DFT results

monoclinic VCrB7C (Pm), +1.5% biaxial strain in the (001) plane
functional: WC
atomic volume: 7.5 Å³ per atom

orthorhombic Sr2BiTaO6 (Pmm2)
functional: rev-vdW-DF2
atomic volume: 16.8 Å³ per atom

Sb2S3 (C2/m), -3% uniaxial strain along [100]
functional: SevenNet-0+D3(BJ) (machine-learned potential)
atomic volume: 22.8 Å³ per atom
experiment: unstrained Sb2S3 (Pnma): volume = 24.36 Å³/atom (diffraction)

trigonal WVS3Se (P3m1)
functional: PBE+D3(BJ)
atomic volume: 17.6 Å³ per atom

orthorhombic Ta2O5 (Cmmm), -0.75% uniaxial strain along [010]
functional: GGA-PBEsol
atomic volume: 13.8 Å³ per atom
experiment: unstrained Ta2O5 (Pmmm): volume = 12.73 Å³/atom (diffraction)

trigonal SnGe3 (P3m1), +1.5% biaxial strain in the (11-20) plane
functional: GFN1-xTB (tight binding)
atomic volume: 26.6 Å³ per atom

hexagonal WC (P63mc), +3.6% biaxial strain in the (0001) plane
functional: MACE-MPA-0 (machine-learned potential)
atomic volume: 12.5 Å³ per atom
experiment: unstrained WC (P-6m2): volume = 10.32 Å³/atom (diffraction)

tetragonal SrCaSn2O6 (P4/mmm)
functional: rigid-ion Morse (force field)
atomic volume: 13.2 Å³ per atom